Simulation summary

θ-dinickel silicide (P6_3/mmc, hexagonal) by DFT-PBEsol → a-axis length 3.870 Å, unit-cell parameter c 4.914 Å, calculated density 7.580 g/cm^3, avg. NN distance rNN 2.309 Å [experimental value: a = 3.805, c = 4.89 Å (Ni2In type, high-temperature θ form), density = 7.88 g/cm³ (θ, hexagonal, X-ray)]
In2AlGaO6 (Cm, monoclinic), under biaxial strain of +1.6% in the (001) plane by DFT-PBEsol → a-axis length 12.27 Å, unit-cell parameter b 3.219 Å, unit-cell parameter c 5.966 Å, calculated density 6.015 g/cm^3, avg. NN distance rNN 1.926 Å, smallest first-neighbour distance of gallium 1.848 Å
Sc3InN4 (Pm-3m) by DFT (LDA) → a-axis length 4.479 Å, calculated density 5.649 g/cm^3, avg. NN distance rNN 2.240 Å, smallest first-neighbour distance of nitrogen 2.240 Å, longest center-to-vertex distance in the N coordination polyhedron 2.240 Å
trigonal tellurium (P3_121, trigonal), under biaxial strain of +0.5% in the (0001) plane by DFT-PBE → a-axis length 4.538 Å, unit-cell parameter c 5.937 Å, calculated density 6.005 g/cm^3, avg. NN distance rNN 2.888 Å, smallest first-neighbour distance of tellurium 2.888 Å, longest center-to-vertex distance in the Te coordination polyhedron 2.888 Å [experimental value: unstrained Te (hexagonal (trigonal symmetry), P3121): density = 6.24 g/cm³ (298 K); unstrained Te (trigonal, P3121): a = 4.457, c = 5.929 Å (300 K)]
TbPrFe2Si4 (Immm) by DFT-PBE → a-axis length 4.097 Å, unit-cell parameter b 8.638 Å, unit-cell parameter c 15.68 Å
ordered Na0.5Li0.5C (C2/c, monoclinic) by DFT-PBE → a-axis length 6.438 Å, unit-cell parameter b 6.159 Å, unit-cell parameter c 6.144 Å, calculated density 1.495 g/cm^3, avg. NN distance rNN 1.820 Å, β (conventional cell) 100.2 °
MoSSe (P-6m2) by PBE+D3(BJ) → a-axis length 3.210 Å, unit-cell parameter c 12.39 Å, calculated density 6.217 g/cm^3, avg. NN distance rNN 2.464 Å
ordered Sn0.5Ge0.5O2 (Cmmm, orthorhombic) by DFT-PBE → a-axis length 6.524 Å, unit-cell parameter b 6.637 Å, unit-cell parameter c 3.077 Å, calculated density 6.365 g/cm^3, avg. NN distance rNN 1.952 Å
Mg2HfZrSi2 (P-3m1, trigonal) by DFT-PBE → a-axis length 4.483 Å, unit-cell parameter c 6.215 Å, calculated density 5.750 g/cm^3, avg. NN distance rNN 2.727 Å
BaSrHfZrO6 (F-43m, cubic) by DFT-PBEsol → a-axis length 8.289 Å, calculated density 6.888 g/cm^3, avg. NN distance rNN 2.238 Å
chalcopyrite silver aluminum ditelluride, under biaxial strain of +0.8% in the (001) plane by DFT-PBE → a-axis length 6.460 Å, unit-cell parameter c 12.12 Å, calculated density 5.124 g/cm^3, avg. NN distance rNN 2.703 Å, smallest first-neighbour distance of tellurium 2.664 Å, longest center-to-vertex distance in the Te coordination polyhedron 2.821 Å [experimental value: unstrained AgAlTe2 (I-42d): a = 6.296, c = 11.83 Å (diffraction)]
VNbO4 (Cmmm), at 16 GPa by DFT-PBEsol → a-axis length 6.449 Å, unit-cell parameter b 6.528 Å, unit-cell parameter c 2.890 Å, calculated density 5.674 g/cm^3, avg. NN distance rNN 1.919 Å, smallest first-neighbour distance of vanadium 1.904 Å
CdCu3O4 (Pm, monoclinic), under biaxial strain of +2.4% in the (001) plane by DFT-PBEsol → a-axis length 5.304 Å, unit-cell parameter b 3.385 Å, unit-cell parameter c 5.366 Å, calculated density 6.387 g/cm^3, avg. NN distance rNN 1.950 Å, smallest first-neighbour distance of oxygen 1.876 Å
ordered Mg0.5Cd0.5Se (Fdd2, orthorhombic) by DFT-PBEsol → a-axis length 8.487 Å, unit-cell parameter b 8.489 Å, unit-cell parameter c 12.05 Å, calculated density 4.507 g/cm^3, avg. NN distance rNN 2.585 Å
MoSeTe, 2D form by DFT-PBE → a-axis length 3.376 Å, unit-cell parameter b 6.067 Å, avg. NN distance rNN 2.646 Å, thickness excluding van der Waals radii 4.199 Å
WSe3 (P4/mbm), -0.75% biaxial strain in the (001) plane by PBE+D3(BJ) → a-axis length 11.72 Å, unit-cell parameter c 3.863 Å, calculated density 5.270 g/cm^3, avg. NN distance rNN 2.310 Å, smallest first-neighbour distance of selenium 2.267 Å, longest center-to-vertex distance in the Se coordination polyhedron 2.437 Å